γ-titanium aluminide; r²SCAN+rVV10; a: 2.805 angstrom; unit-cell parameter c: 4.065 angstrom; vs expt.: TiAl (tetragonal P4/mmm): a = 2.826, c = 4.074 Å (phase in multiphase Dy-doped Ti-Al alloy, XRD Rietveld refinement)
C15 YFe2 in Fd-3m; MS2; a: 7.237 angstrom; vs expt.: a = 7.372 Å
lanthanum sulfide (La2S3) in Pnma, no. 62; HSE06+D3; a: 7.463 angstrom; cell parameter along the b axis: 4.099 angstrom; unit-cell parameter c: 15.607 angstrom; vs expt.: a = 7.66, b = 4.22, c = 15.95 Å (diffraction, on the paper's own axes)
D023 HfAl3 in I4/mmm; HSEsol; a: 3.959 angstrom; unit-cell parameter c: 17.039 angstrom; vs expt.: a = 3.988, c = 17.157 Å (diffraction)
L21 AlHfNi2; PBE+D3; a: 6.032 angstrom; vs expt.: a = 6.081 Å (Cu2MnAl type)
samarium aluminate (SmAlO3) in Pnma, no. 62; AM05; a: 5.302 angstrom; cell parameter along the b axis: 7.464 angstrom; unit-cell parameter c: 5.269 angstrom; vs expt.: a = 5.29, b = 7.474, c = 5.291 Å (diffraction, on the paper's own axes)
InTiNi2 in Fm-3m, no. 225; LDA; a: 5.970 angstrom; vs expt.: a = 6.099 Å (Cu2MnAl type)
InKSe2 in C2/c, no. 15; AM05; a: 11.542 angstrom; cell parameter along the b axis: 11.548 angstrom; unit-cell parameter c: 15.837 angstrom; ∠(a, c): 100.42 degrees
marcasite-type RuSb2 in Pnnm; PBE+D3; a: 5.967 angstrom; cell parameter along the b axis: 6.679 angstrom; unit-cell parameter c: 3.176 angstrom; vs expt.: a = 5.951, b = 6.674, c = 3.179 Å (X-ray diffraction, on the paper's own axes)
tetratitanium heptoxide (Ti4O7) in P-1, no. 2; r²SCAN0; a: 5.633 angstrom; cell parameter along the b axis: 6.925 angstrom; unit-cell parameter c: 7.080 angstrom; unit-cell parameter α: 63.46 degrees; ∠(a, c): 71.34 degrees; unit cell angle ∠(a, b): 75.84 degrees; vs expt.: a = 5.593 Å (X-ray diffraction, on the paper's own axes)
inverse Heusler GaCoFe2; LAK; a: 5.872 angstrom
L12 FePt3 in Pm-3m; BLYP; a: 3.980 angstrom; vs expt.: a = 3.86 Å (L1_2 cubic)
delafossite copper indium oxide in R-3m, no. 166; HSEsol; a: 3.279 angstrom; unit-cell parameter c: 17.178 angstrom; vs expt.: a = 3.29, c = 17.39 Å (3-layer polytype, powder)
Si2ON2 in Cmc21; rev-vdW-DF2; a: 8.929 angstrom; cell parameter along the b axis: 5.506 angstrom; unit-cell parameter c: 4.873 angstrom; vs expt.: a = 8.843, b = 5.473, c = 4.835 Å (diffraction, on the paper's own axes)
NiLuSi3 in Cmmm, no. 65; rev-vdW-DF2; a: 3.891 angstrom; cell parameter along the b axis: 20.807 angstrom; unit-cell parameter c: 3.881 angstrom
barium gadolinium niobate (Ba2GdNbO6) in I4/m, no. 87; BLYP; a: 6.094 angstrom; unit-cell parameter c: 8.696 angstrom; vs expt.: a = 5.994, c = 8.511 Å (tetragonal)
mohite (dicopper tin trisulfide); vdW-DF2; a: 6.932 angstrom; cell parameter along the b axis: 12.009 angstrom; unit-cell parameter c: 6.965 angstrom; ∠(a, c): 109.72 degrees; vs expt.: a = 6.66, b = 11.54, c = 6.66 Å (powder, XRD, on the paper's own axes)
Ti2LiO4 spinel; LDA; a: 8.261 angstrom; vs expt.: a = 8.405 Å (spinel, powder X-ray diffraction)
chalcopyrite cadmium germanium phosphide; GGA-PBE; a: 5.802 angstrom; unit-cell parameter c: 10.975 angstrom; vs expt.: a = 5.741, c = 10.775 Å (chalcopyrite, 298 K)
full-Heusler SnTiRu2; r²SCAN; a: 6.253 angstrom
NaI in Fm-3m; r²SCANh; a: 6.461 angstrom; vs expt.: a = 6.47 Å (298 K)
half-Heusler BiPdEr; r²SCANh; a: 6.618 angstrom; vs expt.: a = 6.595 Å (300 K, powder X-ray diffraction)
Sr4V2O21Se6 in Fdd2, no. 43; GGA-PBEsol; a: 12.078 angstrom; cell parameter along the b axis: 25.328 angstrom; unit-cell parameter c: 12.814 angstrom; vs expt.: a = 12.158, b = 25.161, c = 12.859 Å (296 K, diffraction, on the paper's own axes)
Sc5Ge3 in P63/mcm; revPBE; a: 8.017 angstrom; unit-cell parameter c: 5.954 angstrom; vs expt.: a = 7.94, c = 5.88 Å (hexagonal)
vanadium(III) oxychloride (VOCl) in Pmmn, no. 59; r²SCAN+D3; a: 3.291 angstrom; cell parameter along the b axis: 3.746 angstrom; unit-cell parameter c: 7.903 angstrom; vs expt.: a = 3.77, b = 3.297, c = 7.907 Å (orthorhombic Pmmn, paramagnetic, 150 K, neutron powder diffraction, on the paper's own axes)
columbite cobalt niobate; BLYP; a: 14.337 angstrom; cell parameter along the b axis: 5.858 angstrom; unit-cell parameter c: 5.122 angstrom; vs expt.: a = 14.134, b = 5.702, c = 5.038 Å (orthorhombic columbite, 2.5 K, Pbcn setting, diffraction, on the paper's own axes)
CuNb3O8 in P21/c; HSE06+D3; a: 7.484 angstrom; cell parameter along the b axis: 5.011 angstrom; unit-cell parameter c: 15.268 angstrom; ∠(a, c): 107.30 degrees; vs expt.: a = 7.536 Å (powder X-ray diffraction, on the paper's own axes)
cadmium chromium sulfide thiospinel; vdW-DF3-opt2; a: 10.227 angstrom; vs expt.: a = 10.21 Å (spinel)
boron subphosphide (B6P) in R-3m, no. 166; optB88-vdW; a: 5.995 angstrom; unit-cell parameter c: 11.851 angstrom; vs expt.: a = 5.984, c = 11.85 Å (boron carbide type, 300 K, X-ray diffraction)
C14 Fe2Sc in P63/mmc, no. 194; rVV10; a: 4.912 angstrom; unit-cell parameter c: 8.066 angstrom; vs expt.: a = 4.953, c = 8.093 Å (C14 MgZn2 type, polycrystal, X-ray diffraction)
cubic silicon pyrophosphate in Pa-3, no. 205; HSE06+D3; a: 7.628 angstrom; vs expt.: a = 7.48 Å (K6_1 type)
tausonite (strontium titanate); vdW-DF3-opt2; a: 3.907 angstrom; vs expt.: a = 3.905 Å (cubic perovskite, bulk)